Calculations on Fe$_5$RuPd$_4$ (space group No. 65) (biaxially strained by -3% in the (100) plane) with v2-sregTM yield a density of states N(E) averaged over approximately E$_F$ ± 0.2 eV of 0.854 states/eV per atom, a DOS spin polarization near E$_F$ of -20.88 % and a highest spin magnetic moment among all atomic sites of 2.927 μB.

With DFT (r2SCAN), we obtain for Mo$_4$CuGeC$_2$ (space group No. 187) (at the lattice parameters of Mo$_4$AuGeC$_2$) a density of states N(E) averaged over approximately E$_F$ ± 0.2 eV of 0.575 states/eV per atom, a VRH shear modulus G of 74.39 GPa, a Hill-averaged Young's modulus of 194.3 GPa, a C$_{11}$ of 291.8 GPa, a C$_{12}$ of 99.09 GPa and a C$_{13}$ of 126.1 GPa.

Calculations on In$_2$Ni$_3$As (space group No. 166) (at the lattice parameters of Mg$_2$Ni$_3$As) with vdW-DF2 yield a density of states N(E) averaged over approximately E$_F$ ± 0.2 eV of 0.606 states/eV per atom.

With DFT (r2SCAN), we obtain for Mn$_2$FePtCo$_2$ (space group No. 99) (remark: doubtful) a density of states N(E) averaged over approximately E$_F$ ± 0.2 eV of 0.765 states/eV per atom, a DOS spin polarization near E$_F$ of -10.99 % and a highest spin magnetic moment among all atomic sites of 3.722 μB.

With optB88-vdW, we obtain for dizirconium silicide (space group No. 140) (uniaxial [001] strain of +1.5%) a density of states N(E) averaged over approximately E$_F$ ± 0.2 eV of 0.590 states/eV per atom.

With r²SCAN+D3(BJ)-ATM, we obtain for Cu$_3$CS$_4$ (space group No. 121) (uniaxial [001] strain of -1%) (remark: doubtful: the average over energy may be far from the value at the Fermi level itself, and can even change the other way) a density of states N(E) averaged over approximately E$_F$ ± 0.2 eV of 0.620 states/eV per atom.

With optPBE-vdW, we obtain for TiIrCuIn (space group No. 216) a density of states N(E) averaged over approximately E$_F$ ± 0.2 eV of 0.889 states/eV per atom, a mean carrier speed at the Fermi energy of 2.756 10⁵ m/s, a VRH shear modulus G of 27.74 GPa, a Hill-averaged Young's modulus of 78.55 GPa, a C$_{11}$ of 167.0 GPa and a C$_{12}$ of 149.6 GPa.

Calculations on FeCo$_4$In$_5$ (space group No. 123) with TM yield a density of states N(E) averaged over approximately E$_F$ ± 0.2 eV of 0.683 states/eV per atom and a highest spin magnetic moment among all atomic sites of 2.314 μB.

With DFT-PBEsol, we obtain for L21 TiCo$_2$Al (+3% [001] uniaxial strain, lateral dimensions fixed) a density of states N(E) averaged over approximately E$_F$ ± 0.2 eV of 0.552 states/eV per atom, a mean carrier speed at the Fermi energy of 2.702 10⁵ m/s, a DOS spin polarization near E$_F$ of 50.34 %, a highest spin magnetic moment among all atomic sites of 0.583 μB, an energy relative to the unstrained structure of 9.118 meV/atom and a stress along the uniaxial loading direction (positive for tension) of 8.140 GPa. In the lab, unstrained TiCo2Al (Fm-3m) shows an ordered moment of 0.35 μB (for Co).

With HSE06+D3(BJ), we obtain for gray arsenic (uniaxial [11$\bar{2}$0] strain of +1.5%) (remark: doubtful: the k-mesh, or the interpolation on it, may be too coarse) a density of states N(E) averaged over approximately E$_F$ ± 0.2 eV of 0.036 states/eV per atom.

With DFT-PBEsol, we obtain for ordered Rb$_2$Al$_{2.5}$In$_{0.5}$ (space group No. 44) (biaxially strained by +1% in the (001) plane) a density of states N(E) averaged over approximately E$_F$ ± 0.2 eV of 0.097 states/eV per atom, an energy relative to the unstrained structure of 1.054 meV/atom and a mean biaxial stress (tension positive) of 0.533 GPa.

Calculations on NbMoN$_2$ (space group No. 166) (at p = 9 GPa) with optB88-vdW yield a density of states N(E) averaged over approximately E$_F$ ± 0.2 eV of 0.675 states/eV per atom and a mean carrier speed at the Fermi energy of 5.177 10⁵ m/s.